Computed values

trigonal AlGa₂As₃ in #156, (112̄0) slab, thickness t = 10.0 Å by DFT-r2SCAN => electron affinity χ 4.2 eV
epsilon-GaTe in #187, 2D sheet, 3-layer slab by DFT-PBE => IP 4.7 eV [expt.: GaTe (C2/m): ionisation energy 4.95 eV]
NaReO4 in I41/a by HSE06@PBE => calculated largest E_g near the Fermi energy 5.183 eV, calculated highest occupied to lowest unoccupied eigenvalue gap 5.183 eV
RuAl2 in Fddd by HSE06@PBE => calculated largest E_g near the Fermi energy 0.548 eV, calculated highest occupied to lowest unoccupied eigenvalue gap 0.548 eV [expt.: band gap 0.3 eV (polycrystal, 95% dense, Arrhenius fit of resistivity above 500 K)]
trigonal MgCdSSe in #156, (112̄0) slab, thickness t = 16.7 Å by WC => calculated E_gap 2.0 eV
ThCo2 in P6/mmm by DFT-r2SCAN => N(E) within ~0.4 eV of E_F 1.349 states/eV per atom
In2SbBi in P21/m, (010) surface, 4.8 Å film by DFT (LDA) (remark: doubtful) => N(E) within ~0.2 eV of E_F 0.215 states/eV per atom
trigonal PbGeCSi in #156 by MACE-MPA-0 (machine-learned potential) => Voigt–Reuss–Hill shear modulus 20.27 GPa, Hill-averaged Young's modulus 55.15 GPa, single-crystal elastic constant C11 103.5 GPa, single-crystal elastic constant C12 47.93 GPa, single-crystal elastic constant C13 38.93 GPa, single-crystal elastic constant C33 134.6 GPa
trigonal TaWN₂ in #156, (112̄0) slab, thickness t = 6.1 Å by DFT-PBEsol (remark: doubtful: the gap is so narrow that the bands may be crossed or inverted) => calculated E_gap 0.0 eV
rock salt LuS by SevenNet-l3i5 (machine-learned potential) => V/N 19 A^3/atom [expt.: volume 19.12 Å³/atom (diffraction)]
cubic NaTaO₃ by DFT (LDA) => a 3.925 angstrom, D_calc 6.920 g/cm3, average nearest-neighbor distance 2.125 angstrom, mean bond length at the Ta site for 6-fold coordination 1.962 angstrom [expt.: a = 3.929 Å (cubic perovskite); NaTaO3 (Pnma): density 7.127 g/cm³ (single crystal)]
w-BN in P63mc, C substituting for N, 1 in 36 by r²SCAN+rVV10 => ΔE_sub 4.7 eV